orthorhombic Ti₃RuCN in Amm2 by SOGGA → V/N 11.9 Å³/atom
antiperovskite InSc₃N in Pm3̄m by r²SCAN+SOC → V/N 17.7 Å³/atom; vs measured: volume = 17.60 Å³/atom (diffraction)
tetragonal Mn₃PtC (manganese platinum carbide) in P4̄m2 by SevenNet-0 (machine-learned potential) (remark: doubtful) → V/N 12.3 Å³/atom
triclinic Zn₃V₂O₈ (zinc vanadium oxide) in P1̄ by LDA → V/N 11.8 Å³/atom
SrPd in R-3m by r²SCAN+SOC → V/N 34.1 Å³/atom
monoclinic intermetallic Ir₂PtCuAl₂ in C2 by HSE03+SOC → calculated band gap Eg 0.00 eV
In3GaP2Sb2 in R3m by SG4 → formation energy -0.07 eV per atom
monoclinic Au₄Sc₂YLaSi₄ in C2/m by GGA-PBEsol (remark: without LO-TO splitting) → highest Γ-point phonon frequency 351 cm-1
Pt3CuAl2 in P3m1 by PET-OMat-S (machine-learned potential) → K0 156 GPa
monoclinic SbS₂ in C2 by optB88-vdW → calculated smallest valence-to-conduction band gap at the same k-point 1.238 eV
hexagonal intermetallic CaYPt₄Zn₂ in P6̄m2 by r²SCAN → D_calc 11.50 g/cm^3, average nearest-neighbor distance ⟨dNN⟩ 2.696 Å, lattice constant a 4.363 Å, lattice parameter c 9.109 Å, average Zn-site bond length (6 nearest neighbors) 2.617 Å
tetragonal CuScS₂ (copper scandium sulfide) in I4̄2d, under +3.38% shear between [001] and [110] by SevenNet-0 (machine-learned potential) → elastic strain energy 1.704 meV atom⁻¹, shear stress τ 0.750 GPa